Calculated properties

Rh2CoSb (space group I4/mmm) | DFT-HSE06 | calculated band gap 0.00 eV
Li₈Be₄SnGe₃ (space group P-43m, No. 215) | DFT-HSE06 | calculated band gap 0.46 eV
LaRhNiSi₂(100) slab (space group I-4m2, No. 119), thickness t = 6.1 Å | DFT-r2SCAN | calculated band gap 0.00 eV
Eu₂CN₂Cl₂(100) slab (space group C2/m, No. 12), thickness t = 9.4 Å | DFT-HSE06 | calculated band gap 1.87 eV
Y2Zr2N3 (space group C2/m), (001) surface, 16.6 Å film | DFT-HSE06 | calculated band gap 0.00 eV
Mg₂La₃Au₃Sn(010) slab (space group Amm2, No. 38), thickness t = 6.5 Å | DFT-HSE06 | calculated band gap 0.00 eV
wurtzite InAs (space group P6₃mc, No. 186) | r2SCAN+rVV10 | calculated band gap 0.18 eV; vs expt.: InAs (wurtzite, P63mc): band gap 0.48 eV (nanostructure, 10 K, polarized photocurrent spectroscopy)
Sc6RuP2 (space group P-62m) | HSEsol+SOC | calculated band gap 0.00 eV
Sr₂ZrTiO₆(100) slab (space group I4/m, No. 87), thickness t = 8.4 Å | DFT-HSE06 | calculated band gap 4.49 eV
ScSbSe2Te (space group Cm), sheet, 1 layer | DFT (LDA) | calculated band gap 0.87 eV
CoPdNi₄ (space group P3m1, No. 156) | AM05 | calculated band gap 0.00 eV
Pb₆S₅Te(110) slab (space group P2/m, No. 10), thickness t = 7.3 Å | DFT-HSE06 | calculated band gap 1.62 eV